First-principles data

crystal; space group; case; functional; atomic volume [Å³/atom]; experiment
Li₂Fe(SO₄)₂; P3̄, trigonal; -; r2SCAN+U; 11.6; -
BaPd₂GeP; P4/nmm, tetragonal; -; r2SCAN; 21.7; -
LaPd2In; R-3m; no spin; r2SCAN; 22.3; LaPd2In (P63/mmc): volume 21.84 Å³/atom (293 K, diffraction)
ZnCrMoS₄; Imm2, orthorhombic; -; r2SCAN; 18.2; -
Na2CoI4; I-42m; -; r2SCAN; 45.0; -
Cs₂AgF₆; I4/mmm, tetragonal; -; r2SCAN; 20.6; -
MgNiFeO₄; Imma, orthorhombic; -; r2SCAN+U; 10.1; -
HB₃O₄; I2₁2₁2₁, orthorhombic; -; r2SCAN; 21.6; -
CaVO3; P4mm; -; r2SCAN+U+rVV10; 11.2; -
K₂Be₅H₁₂; P1, triclinic; -; r2SCAN; 10.8; -
PdF4; I41/a; -; r2SCAN; 12.3; PdF4 (Fdd2): volume 12.57 Å³/atom (diffraction)
BaGa₂SnSe₆; P1, triclinic; -; r2SCAN+rVV10; 27.7; -
BaZn₂(PO₄)₂; R3̄, rhombohedral; -; r2SCAN; 12.2; BaZn2(PO4)2 (P21/c): volume 14.78 Å³/atom (diffraction)
LuRhAs; P6̄2m, hexagonal; -; r2SCAN; 17.5; -
Ba₂HfS₄; I4/mmm, tetragonal; -; r2SCANh; 27.6; -
YHfHgGa₂; Pmc2₁, orthorhombic; treated as non-magnetic; r2SCAN; 20.4; -
OsBe2; Fd-3m; -; PBE; 9.7; -
BeB₂; Cmcm, orthorhombic; -; r2SCAN; 7.7; -
Ho₅In₃; C2/m, monoclinic; -; r2SCAN; 28.4; -
Hf2RhPd2Si2; Pbam; -; PBE; 16.1; -
Ni₃TeO₆; P3̄1c, trigonal; -; r2SCAN+U; 10.9; Ni3TeO6 (R3): volume 10.37 Å³/atom (292 K, diffraction)
Ag2SrZrO4; C2/m; -; PBE; 17.2; -
orthorhombic Bi₂SiO₅; Cmc2₁, orthorhombic; -; r2SCAN; 14.0; -
Sc2FeSi2; C2/m; -; r2SCAN; 16.4; -
AgNiF3; Cmcm; -; r2SCAN+U; 12.1; -
CuCdBS₃; Cc, monoclinic; -; HSEsol; 16.7; -
K₂Ag(CN)₂; I4/mmm, tetragonal; -; r2SCAN; 24.4; -
LiAc2TaO6; P21/c; -; HSE06; 13.5; -
YCr₂Ge₂; I4/mmm, tetragonal; -; PBE; 17.6; -
VSiF6; P-31c; -; r2SCAN+U; 11.0; -
HAsO₃; P1, triclinic; -; r2SCAN+rVV10; 9.2; -
BaPtGe3; I4mm; -; PBE; 22.1; volume 21.31 Å³/atom (293 K, diffraction)